With GLLB-SC, we obtain for BaPbSeTe [R3m] a theoretical band gap of 2.95 eV. Measurements on unstrained Ge (Fd-3m) find a refractive index of 4 (rounded). With MVS, we obtain for 4H-Ge ([11-20], [1-100] shear strain component = +4.5%) (remark: doubtful: the k-mesh, or the interpolation on it, may be too coarse) a reflectance at 589 nm of 38.14 % and a refractive index at 589 nm of 4.219. In the lab, LaAlSi2 (P-3m1) shows a volume of 21.80 Å³/atom (diffraction). Calculations on LaAlSi2 [P-3m1] with hybrid DFT (HSE06) yield a volume of 21.5 Å³/atom. With v2-sregTM, we obtain for MnNbO3 [R-3c] a net moment of 0.80 μB/atom. With hybrid DFT (HSE06), we obtain for Os2Au5Si [Pbam] (remark: doubtful: it includes the strain energy of another functional's geometry) an energy of formation of 0.37 eV/atom. When C9H5F3MoO3 (P1) at ambient pressure is measured, the highest zone-centre phonon is 3126 cm⁻¹ (ATR infrared spectroscopy). Calculations on C9H5F3MoO3 [P1] (under 2 GPa pressure) with HSE06+D3(BJ) (remark: without LO-TO splitting) yield a top optical phonon of 3322 cm-1. Calculations on Li2SiWO6 [R3] with DFT (r2SCAN) yield a bulk modulus of 110 GPa. Calculations on BaCaTi2O6 [Pmm2] ((100) plane strained biaxially by -1.2%) with hybrid DFT (HSE06) yield a volume of 12.0 Å³/atom. Calculations on Zr2MnIr2CuAl2 [P-4m2] with DFT-PBEsol yield a density of states within about 0.2 eV of the Fermi level of 0.455 states/eV per atom. With DFT (LDA), we obtain for LiCrTe2 [P-3m1] (spins parallel) a volume of 21.7 Å³/atom. With hybrid DFT (HSE06), we obtain for HfPdRuGa [F-43m] a theoretical band gap of 0.00 eV. With DFT-PBEsol, we obtain for LuMnOTe2 [C2/m] a density of states within about 0.2 eV of the Fermi level of 0.361 states/eV per atom and a largest spin moment on one atom of 3.944 μB. With DFT-PBEsol, we obtain for Mg6GeO8 [Fm-3m] (+1.6% biaxial strain in the (001) plane) a volume of 10.2 Å³/atom. With DFT (r2SCAN), we obtain for Co2PdFe4 [I4mm] a density of states within about 0.2 eV of the Fermi level of 0.512 states/eV per atom, a spin polarisation near the Fermi level of -52.79 % and a largest spin moment on one atom of 3.123 μB. With SOGGA, we obtain for Sr3Sc2O7 [I4/mmm] (+0.75% biaxial strain in the (001) plane) a volume of 14.4 Å³/atom. Experimentally, CaH2 (Pnma) has a volume of 11.98 Å³/atom (diffraction). With DFT (LDA), we obtain for CaH2 [Fm-3m] (started as fluorite) a volume of 12.4 Å³/atom. Calculations on Ti6NiPt [Pm-3] with DFT (r2SCAN) yield a density of 7.309 g/cm³, a mean distance to the nearest neighbour of 2.518 Å, a lattice constant a of 4.972 Å and a mean distance from the Ti site to its 14 nearest neighbours of 2.889 Å. With rigid-ion Morse (force field), we obtain for γ-Ni2SiO4 ((001) plane strained biaxially by +2%) an energy relative to the unstrained cell of 7.695 meV/atom and a mean in-plane stress, positive in tension of 6.229 GPa. With DFT (r2SCAN), we obtain for Lu2GeTe [I-42d] a mean electron mass of 0.86 m_e. With PET-OMAD-S (machine-learned potential), we obtain for Si5Se5S [Cm] a volume of 19.6 Å³/atom. With DFT (r2SCAN), we obtain for IrCo2Ni2Si10 [R3m] (at 3 GPa) a lattice constant a of 3.783 Å, a lattice constant c of 47.16 Å, a density of 6.036 g/cm³, a mean distance to the nearest neighbour of 2.288 Å and a mean distance from the Ir site to its 8 nearest neighbours of 2.425 Å. Calculations on ErZrCo2 [Amm2] with PBEsol+DMFT yield a largest lasting moment of a d shell in the paramagnet of 0.142 μB, a largest instantaneous moment of a d shell of 1.435 μB and a mass enhancement of the quasiparticles of 1.234. With r²SCAN+rVV10, we obtain for Y3Cu4As4 [Immm] a density of states within about 0.4 eV of the Fermi level of 0.380 states/eV per atom. With DFT (r2SCAN), we obtain for Ti5Co6Ni [Immm] (at 4.5 GPa) a lattice constant a of 3.964 Å, a lattice constant b of 6.171 Å, a lattice constant c of 11.82 Å, a density of 7.486 g/cm³, a mean distance to the nearest neighbour of 2.435 Å and a shortest distance from Ni to its first shell of neighbours of 2.580 Å.